Calculated properties

CdS (space group #186) | r2SCAN | computed band gap: 1.6 eV; vs experiment: CdS (phase not stated): band gap 2.47 eV (hexagonal, 6mm symmetry)
Rh2UO6 (space group #136) | r2SCAN | computed band gap: 0.7 eV
MoGeSi (space group #129) | r2SCAN | computed band gap: 0.0 eV
Na3Y3(BO3)4 (space group #186) | HSE06 | computed band gap: 4.7 eV
Ni3B (space group #62) | r2SCAN | computed band gap: 0.0 eV; vs experiment: band gap 0 eV (a metal, no gap)
Ca2Si5N8 (space group #9) | an optimally tuned hybrid | computed band gap: 5.5 eV; vs experiment: optical gap 4.44 eV (monoclinic)
BaAg2O4 (space group I41/a) | r2SCAN+U | computed band gap: 1.3 eV
Fe2Co3Al (space group Cmmm) | r2SCAN | computed band gap: 0.0 eV
SiAs4Se8 (space group #216) | G0W0 with spin-orbit coupling | computed band gap: 1.1 eV
Cd4GeS6 (space group #9) | HSE06 | computed band gap: 2.4 eV; vs experiment: band gap 2.49 eV (single crystal, direct, photocurrent quantum yield spectra)
SiSeS (space group #14) | B3LYP | computed band gap: 4.4 eV
Ga2AlN3 (space group #44) | r2SCAN | computed band gap: 3.0 eV; vs experiment: Ga2AlN3 (alloy, P63mc): band gap 4.09 eV (film, photoluminescence peak)
rock-salt ZnS | HSE06 | computed band gap: 0.7 eV; vs experiment: ZnS (phase not stated): band gap 3.7 eV (0 K)
Al9Si2O16(BO3) (space group #8) | r2SCAN0 | computed band gap: 8.1 eV
wurtzite AlN (space group #186) | HSE06 | computed band gap: 5.6 eV; vs experiment: band gap 6.3 eV (direct)
Mg2GaSbN4 (space group #31) | HSE06 | computed band gap: 2.7 eV
La2CoO4 (space group P42/ncm) | r2SCAN+U | computed band gap: 2.4 eV
Ba3Y2O6 (space group #139) | r2SCAN0 | computed band gap: 4.9 eV
Nb3Se2 (space group I4/mmm) | rev-vdW-DF2 | computed band gap: 0.0 eV
GaS2 (space group #2) | HSE06 | computed band gap: 2.2 eV
LiCaBi (space group #62) | HSE06 | computed band gap: 1.1 eV
CdSnP2 chalcopyrite | HSE06 with spin-orbit coupling | computed band gap: 1.1 eV; vs experiment: band gap 1.17 eV
TeS2 (space group #166) | HSE06 | computed band gap: 0.9 eV
BaSi7P10 (space group #1) | HSE06 | computed band gap: 1.3 eV
LiSi2N3 (space group Cmc21) | DD-RSH-CAM | computed band gap: 7.7 eV; vs experiment: band gap 6.4 eV (powder)
Sc3CoGa5 (space group #38) | r2SCAN | computed band gap: 0.0 eV
Sb3AsS6 (space group #26) | HSE06 | computed band gap: 1.4 eV
Bi2Sn2Te5 (space group #164) | HSE06+D3 | computed band gap: 0.5 eV
Ac3BiO7 (space group #63) | HSE06 | computed band gap: 2.6 eV
MgGa2SnAs4 (space group #121) | r2SCAN+rVV10 | computed band gap: 0.8 eV
Ho3OsO7 (space group #20) | HSE06 (remark: 4f levels left out) | computed band gap: 2.3 eV
chalcopyrite CdSiAs2 (space group I-42d) | r2SCANh | computed band gap: 1.6 eV; vs experiment: band gap 1.51 eV (chalcopyrite)